Computed values

CuGe2Sb3 (Cm); r²SCAN; cell length a 7.422 Å; unit-cell edge length b 12.82 Å; c lattice constant 4.289 Å; ρ 5.726 g/cm^3; avg. NN distance r_NN 2.561 Å; average nearest-neighbor distance around Sb (CN = 4) 2.626 Å
Pb2HgSSe2 (P3m1); GGA-PBEsol; calculated lowest direct bandgap 0.578 eV
Ca2Sn2GeP (P4mm); GGA-PBEsol (remark: without LO-TO splitting); top zone-centre optical mode 323 cm^-1
Cs2KNb3O9 (P3m1); PET-OMat-S (machine-learned potential); highest phonon frequency at q = 0 for the cell used in the calculation 810.9 cm^-1
SeO3 (P21/c); DD-PBE0+SOC; calculated lowest direct bandgap 6.417 eV
CaCuTeF (P4/nmm); r²SCAN (remark: without LO-TO splitting); top zone-centre optical mode 289 cm^-1
rhombohedral BaTiO3, +2.25% strain along [11-20], no Poisson relaxation; r²SCAN (remark: without LO-TO splitting); top zone-centre optical mode 543 cm^-1 [observed: unstrained BaTiO3 (R3m): highest zone-centre phonon 522 cm⁻¹ (single crystal, Raman scattering)]
V6IrGa (Pm-3); PET-OMat-S (machine-learned potential); min. optical phonon freq. at Γ (imag. as negative) 125.6 cm^-1